DFT results

According to GGA-PBEsol, NaCl-type MgSe (at p = 6 GPa) has a Poisson's ratio (Hill average) of 0.245, a longitudinal speed of sound in a polycrystal of 5.936 km/s, a transverse speed of sound in a polycrystal of 3.451 km/s and an elastic Debye temperature of 429.4 K.
According to PET-OMAD-S (machine-learned potential), antifluorite Na$_{2}$Se in #225 has a Poisson's ratio (Hill average) of 0.252, a longitudinal speed of sound in a polycrystal of 3.963 km/s, a transverse speed of sound in a polycrystal of 2.282 km/s and an elastic Debye temperature of 254.7 K.
At the GGA-PBEsol level, rock-salt NaH (at p = 6 GPa) shows a Poisson's ratio (Hill average) of 0.236, a longitudinal speed of sound in a polycrystal of 6.926 km/s, a transverse speed of sound in a polycrystal of 4.070 km/s and an elastic Debye temperature of 594.8 K.
According to GGA-PBEsol, rock-salt SrTe has a Poisson's ratio (Hill average) of 0.246, a longitudinal speed of sound in a polycrystal of 3.619 km/s, a transverse speed of sound in a polycrystal of 2.100 km/s and an elastic Debye temperature of 209.7 K.
At the GGA-PBEsol level, half-Heusler VCoSn in F-43m shows a Poisson's ratio (Hill average) of 0.337, a longitudinal speed of sound in a polycrystal of 5.526 km/s, a transverse speed of sound in a polycrystal of 2.740 km/s and an elastic Debye temperature of 365.7 K.
At the GGA-PBEsol level, pyrite-type RuS$_{2}$ shows a Poisson's ratio (Hill average) of 0.226, a longitudinal speed of sound in a polycrystal of 7.693 km/s, a transverse speed of sound in a polycrystal of 4.579 km/s and an elastic Debye temperature of 619.3 K.
At the GGA-PBEsol level, zinc-blende InP (+1.2% [110] uniaxial strain) shows a Poisson's ratio (Hill average) of 0.288, a longitudinal speed of sound in a polycrystal of 4.776 km/s, a transverse speed of sound in a polycrystal of 2.605 km/s and an elastic Debye temperature of 294.0 K. Experiment gives unstrained InP (F-43m) a Poisson's ratio of 0.36, a longitudinal speed of sound of 5.13 km/s, a transverse speed of sound of 3.08 km/s and a Debye temperature of 425 K.
At the PET-OMAD-S (machine-learned potential) level, rock-salt TiC shows a Poisson's ratio (Hill average) of 0.261, a longitudinal speed of sound in a polycrystal of 9.839 km/s, a transverse speed of sound in a polycrystal of 5.593 km/s and an elastic Debye temperature of 862.4 K. Measurements on it find a Poisson's ratio of 0.19 (ceramic, 298 K, hot-pressed, pulse echo overlap), a longitudinal speed of sound of 10.12 km/s (ceramic, ultrasonic pulse-echo), a transverse speed of sound of 6.1 km/s (ceramic, 96% dense, pulse-echo ultrasonic) and a Debye temperature of 845 K (calorimetric).
According to LDA, rock-salt BaTe in Fm-3m has a Poisson's ratio (Hill average) of 0.271, a longitudinal speed of sound in a polycrystal of 3.359 km/s, a transverse speed of sound in a polycrystal of 1.882 km/s and an elastic Debye temperature of 181.4 K.
According to GGA-PBEsol, B3 AlSb (shear strain of +5.4% between the [001] and [110] directions) has a Poisson's ratio (Hill average) of 0.269, a longitudinal speed of sound in a polycrystal of 4.662 km/s, a transverse speed of sound in a polycrystal of 2.620 km/s and an elastic Debye temperature of 282.1 K. In the lab, unstrained AlSb (F-43m) shows a longitudinal speed of sound of 4.85 km/s (298 K), a transverse speed of sound of 2.84 km/s and a Debye temperature of 292 K (referred to 0 K). In the lab, unstrained AlSb (zincblende, F-43m) shows a Poisson's ratio of 0.33.
At the GGA-PBE level, rock-salt KBr in Fm-3m (at 6 GPa) shows a Poisson's ratio (Hill average) of 0.370. When KBr (Fm-3m) at ambient pressure is measured, the Poisson's ratio is 0.283 (298.15 K).
At the GGA-PBEsol level, molybdenum hydride (MoH$_{2}$) in #225 shows a Poisson's ratio (Hill average) of 0.313, a longitudinal speed of sound in a polycrystal of 6.746 km/s, a transverse speed of sound in a polycrystal of 3.521 km/s and an elastic Debye temperature of 614.6 K.
According to GGA-PBEsol, rock-salt SrS has a Poisson's ratio (Hill average) of 0.233, a longitudinal speed of sound in a polycrystal of 5.159 km/s, a transverse speed of sound in a polycrystal of 3.044 km/s and an elastic Debye temperature of 336.5 K.
According to GGA-PBEsol, L12 LaSn3 in Pm-3m has a Poisson's ratio (Hill average) of 0.280, a longitudinal speed of sound in a polycrystal of 3.690 km/s, a transverse speed of sound in a polycrystal of 2.038 km/s and an elastic Debye temperature of 226.6 K. In the lab, LaSn3 (Pm-3m) shows a Debye temperature of 205 K (calorimetric, experimental value quoted from Bucher et al.).
According to PBE+D3(BJ), hawleyite (CdS) has a Poisson's ratio (Hill average) of 0.378, a longitudinal speed of sound in a polycrystal of 4.112 km/s, a transverse speed of sound in a polycrystal of 1.823 km/s and an elastic Debye temperature of 208.6 K. In the lab, CdS (P63mc) shows a Poisson's ratio of 0.364 (isotropic average of measured elastic constants) and a longitudinal speed of sound of 4.5 km/s (300 K). In the lab, CdS (wurtzite, P63mc) shows a transverse speed of sound of 1.84 km/s and a Debye temperature of 215 K (calorimetric, low-temperature limit).
According to GGA-PBEsol, NaCl-type NaBr has a Poisson's ratio (Hill average) of 0.262, a longitudinal speed of sound in a polycrystal of 3.392 km/s, a transverse speed of sound in a polycrystal of 1.926 km/s and an elastic Debye temperature of 214.8 K. In the lab, it shows a Poisson's ratio of 0.26 (cubic, 293 K, polycrystal average from single-crystal data), a longitudinal speed of sound of 3.33 km/s (NaCl structure, polycrystal, derived from elastic constants and density, VRH average), a transverse speed of sound of 1.89 km/s (at 298 K) and a Debye temperature of 225 K (rocksalt, calorimetric, low-temperature limit).
At the GGA-PBEsol level, cubic Laves phase LaNi$_{2}$ shows a Poisson's ratio (Hill average) of 0.367, a longitudinal speed of sound in a polycrystal of 4.248 km/s, a transverse speed of sound in a polycrystal of 1.946 km/s and an elastic Debye temperature of 260.4 K.
At the GGA-PBEsol level, NbO in Pm-3m shows a Poisson's ratio (Hill average) of 0.246, a longitudinal speed of sound in a polycrystal of 8.078 km/s, a transverse speed of sound in a polycrystal of 4.689 km/s and an elastic Debye temperature of 671.6 K. As measured, it has a Debye temperature of 657 K (ordered defect NaCl, calorimetric, extrapolated to 0 K).
At the GGA-PBEsol level, cubic AlAs (+0.5% [001] uniaxial strain) shows a Poisson's ratio (Hill average) of 0.267, a longitudinal speed of sound in a polycrystal of 5.812 km/s, a transverse speed of sound in a polycrystal of 3.275 km/s and an elastic Debye temperature of 381.8 K. In experiments on unstrained AlAs (F-43m), the longitudinal speed of sound is 5.7 km/s (approximate, derived from GaAs/AlAs superlattice line frequencies with elastic model, along growth axis, Raman folded acoustic phonons). In experiments on unstrained AlAs (sphalerite, F-43m), the Debye temperature is 400 K. In experiments on unstrained AlAs (zincblende, F-43m), the Poisson's ratio is 0.3.
According to PET-OMAD-S (machine-learned potential), half-Heusler LiMgAs has a Poisson's ratio (Hill average) of 0.229, a longitudinal speed of sound in a polycrystal of 5.648 km/s, a transverse speed of sound in a polycrystal of 3.347 km/s and an elastic Debye temperature of 410.7 K.
At the GGA-PBE level, rock-salt LiF (at p = 10 GPa) shows a Poisson's ratio (Hill average) of 0.239, a longitudinal speed of sound in a polycrystal of 8.264 km/s, a transverse speed of sound in a polycrystal of 4.841 km/s and an elastic Debye temperature of 817.3 K. In the lab, LiF (Fm-3m) at ambient pressure shows a Poisson's ratio of 0.214, a longitudinal speed of sound of 7.16 km/s, a transverse speed of sound of 4.31 km/s and a Debye temperature of 732 K (measured at about half the Debye temperature).
At the rSCAN level, rock-salt RbI shows a Poisson's ratio (Hill average) of 0.278, a longitudinal speed of sound in a polycrystal of 2.276 km/s, a transverse speed of sound in a polycrystal of 1.263 km/s and an elastic Debye temperature of 113.2 K. Experiment gives RbI (Fm-3m) a Poisson's ratio of 0.303 (rock salt, 298 K, Hill average of measured single-crystal constants, ultrasonic pulse), a longitudinal speed of sound of 2.25 km/s (at 298 K), a transverse speed of sound of 1.198 km/s (298 K) and a Debye temperature of 103 K (0 K).
According to GGA-PBEsol, pyrite FeS2 in Pa-3 has a Poisson's ratio (Hill average) of 0.175, a longitudinal speed of sound in a polycrystal of 8.551 km/s, a transverse speed of sound in a polycrystal of 5.369 km/s and an elastic Debye temperature of 756.1 K. Measurements on FeS2 (Pa-3) find a Poisson's ratio of 0.15 (pyrite), a longitudinal speed of sound of 8000 m/s (pyrite, average velocity for the mineral), a transverse speed of sound of 5.45 km/s (pyrite) and a Debye temperature of 645 K (calorimetric, from T^3 region of heat capacity).
According to PET-OMAD-S (machine-learned potential), Pt in Fm-3m has a Poisson's ratio (Hill average) of 0.428, a longitudinal speed of sound in a polycrystal of 3.828 km/s, a transverse speed of sound in a polycrystal of 1.355 km/s and an elastic Debye temperature of 185.9 K. In the lab, Pt (Fm-3m) shows a Poisson's ratio of 0.396 (fcc, 298 K, annealed), a longitudinal speed of sound of 4.08 km/s (ultrasonic), a transverse speed of sound of 1700 m/s (298 K, approximate typical value) and a Debye temperature of 240 K (fcc).